Simulation summary

Compound	Space group	Case	Theory	Remark	Result	measured
BaCd2P2	P-3m1	+0.8% biaxial strain in the (0001) plane	PBE	-	strain along the (0001) plane normal -0.512 %	-
face-centered cubic Ni	-	-	WC	-	DOS within ~0.2 eV of EF 1.611 states/eV per atom; average Fermi velocity 2.930 10⁵ m/s; spin polarisation in the vicinity of the Fermi level -78.94 %; maximum atom-resolved spin moment 0.668 μB	ordered moment 0.6 μB (for Ni, reduced to saturation at 0 K)
tetragonal platinum nickel germanide (PtNiGe)	I-4m2	-2.25% equibiaxial strain in (001)	PW91	-	computed VBM–CBM gap 0.0 eV	-
monoclinic titanium zirconium oxide (TiZrO4)	Pc	-	PBE+U	doubtful	harmonic average of the effective mass of holes over crystal directions 2.946 mₑ	-
anatase-type SnO2	-	-	SevenNet-0 (machine-learned potential)	-	average volume per atom 14 Å³ per atom	SnO2 (P42/mnm): volume 11.91 Å³/atom (diffraction)
GaS	-	sheet	PBEsol	-	thickness t measured between outermost atomic centres 4.615 angstrom; unit-cell edge length a 3.561 angstrom	-
tetragonal tantalum vanadium sulfide (TaVS5)	I4mm	-	PBEsol	-	computed VBM–CBM gap 0.0 eV	-
Nb2TiHfO8	Pmmm	-	PET-OMat-S (machine-learned potential)	-	average volume per atom 12 Å³ per atom	-
rhombohedral aluminum indium nitride (AlInN2)	R-3m	cell parameters taken from ScInN2	PBEsol	-	Hill-averaged shear modulus GH 42.83 GPa; VRH Young's modulus 114.1 GPa; elastic stiffness c11 186.6 GPa; elastic stiffness c12 115.7 GPa; elastic stiffness c13 23.46 GPa	-
orthorhombic zirconium telluride (ZrTe2)	Cmce	-	PBE	-	DOS within ~0.4 eV of EF 0.363 states/eV per atom	-
monoclinic yttrium scandium aluminum nitride (YScAl4N6)	Cm	+0.75% equibiaxial strain in (001)	SCAN	-	average electron effective mass 0.43 mₑ	-
FeNiB	Fmmm	-3% biaxial strain in the (010) plane	PBE	-	magnetic moment per atom 0.6 μ_B/atom	-